Calculated properties

- orthorhombic MgZn2O3 in Pmn2_1, neutral V_{Mg}, 48-atom cell: r2SCAN net μ_spin per cell 2 μB, largest local spin magnetic moment μ_spin 0.285 μB
- tetragonal ordered In0.6Ga0.4Sb in I-4m2, (100) surface plane, 6.7 Å film: HSE06 E_vac − E_CBM 4.3 eV
- tetragonal ZnSnBi2 in I-42d, (110) surface plane, 4.6 Å film: PBEsol valence band maximum below the vacuum level 4.5 eV
- indium(II) telluride-II, Hf_{In}, 1 in 16: PBEsol DOS near EF (about ±0.4 eV) 0.434 states/eV per atom
- TiRh5Zn2 in I4/mmm: HSE06 (remark: doubtful: it includes the strain energy of another functional's geometry) E_f -0.6 eV per atom
- monoclinic InAu2SnBi in C2/m, (010) surface plane, 4.4 Å film: PBEsol specific surface energy 0.6 J m⁻²
- cubic TiNb3CN3 in Pm-3m, neutral Nb_{Ti}, 32-atom cell: AM05 DOS near EF (about ±0.4 eV) 0.460 states/eV per atom
- CsSr2O6I in R3: HLE16 (remark: doubtful) reciprocal of the direction-averaged inverse hole effective mass 7.303 m₀
- monoclinic V2OF4 in C2/c: LDA net magnetic moment μ 0.6 μ_B/atom
- tetragonal V8Ru in I4/mmm: r2SCAN+SOC DOS near EF (about ±0.2 eV) 1.202 states/eV per atom
- SiSn in Fmmm: TM (remark: doubtful: it includes the strain energy of another functional's geometry) E_f 0.2 eV per atom
- K2H2SSe in P-1: r2SCAN+D3(BJ) reciprocal of the direction-averaged inverse hole effective mass 1.035 m₀
- keatite (silicon(IV) oxide) in P4_32_12: HSE06 (remark: doubtful: it includes the strain energy of another functional's geometry) E_f -3.0 eV per atom [experiment: SiO2 (P3221): formation enthalpy = -910.6 kJ/mol (298.15 K, CODATA key value)]
- monoclinic FeBi2F8 in C2/m, (010) surface plane, 3.7 Å film: HSE06 mean NN distance 2.056 Å, extent of the slab's atomic coordinates along the surface normal 2.701 Å, shortest interatomic distance 1.947 Å
- orthorhombic RbAgO2 in Cmcm, (100) surface plane, 4.6 Å film: HISS valence band maximum below the vacuum level 5.1 eV
- trigonal Ga3AlPAs3 in P3m1, (11-20) surface plane, 7.9 Å film: HISS+SOC E_vac − E_CBM 3.6 eV
- cubic ZrNbRu2 in Fm-3m, (110) surface plane, 6.7 Å film: vdW-DF-C09 work function 4.1 eV
- monoclinic Zr5Ta3C4 in Cm: r2SCAN+SOC (remark: doubtful: the cell and its end members may not have kept one structure) ΔE_mix vs. P-3m1 Ta2C and P-3m1 Zr2C 57.60 meV/atom
- monoclinic Ag5Sn in C2/m, (100) surface plane, 9.5 Å film: PBEsol specific surface energy 0.8 J m⁻²
- ilmenite-type zinc metasilicate, Ga_{Zn}, 1 in 8: PBEsol net μ_spin per cell 0.926 μB, largest local spin magnetic moment μ_spin 0.215 μB
- monoclinic NiCu2Al2 in Cm, (010) surface plane, 5.3 Å film: r2SCAN work function 4.4 eV
- FePt8, (100)-oriented film, about 8 Å thick ({110} on the underlying cubic axes): r2SCAN DOS near EF (about ±0.2 eV) 1.019 states/eV per atom, electron spin polarization in an energy window around EF -15.59 %, largest local spin magnetic moment μ_spin 3.482 μB
- tetragonal VMoN in P4/nmm, (100) surface plane, 5.8 Å film: PBEsol specific surface energy 2.8 J m⁻²
- VPd2Cu in P4/mmm, (110) surface, 9.6 Å film: HSE06 (remark: doubtful: it includes the strain energy of another functional's geometry) specific surface energy 1.7 J m⁻²